Simulation summary

PBE+D3 run on rock-salt BaS (space group Fm-3m) finished: average volume per atom = 32 A^3/atom; vs measured: volume 32.58 Å³/atom (diffraction)
vdW-DF run on collapsed tetragonal CaFe2As2 (space group I4/mmm) finished: average volume per atom = 18 A^3/atom
PBEsol run on zinc-blende CdTe (space group F-43m), +1.5% biaxial strain in the (001) plane finished: average volume per atom = 35 A^3/atom; vs measured: unstrained CdTe (F-43m): volume 34.01 Å³/atom (diffraction)
AM05 run on AlN (aluminum nitride), (0001) plane strained biaxially by -0.75% finished: average volume per atom = 10 A^3/atom; vs measured: unstrained AlN (P63mc): volume 10.43 Å³/atom (diffraction)
PBEsol run on RbO2 (space group I4/mmm) finished: average volume per atom = 19 A^3/atom; vs measured: volume 21.23 Å³/atom (diffraction)
PET-OMat-S (machine-learned potential) run on tetragonal CuNi (space group I4_1/amd, tetragonal) finished: average volume per atom = 11 A^3/atom
PET-OMAD-S (machine-learned potential) run on trigonal Bi2Mg2Ba (space group P-3m1, trigonal) finished: average volume per atom = 33 A^3/atom; vs measured: volume 33.63 Å³/atom (diffraction)
PET-MAD-S 1.6 (machine-learned potential) run on tetragonal B2AsN (space group P-4m2, tetragonal) finished: average volume per atom = 10 A^3/atom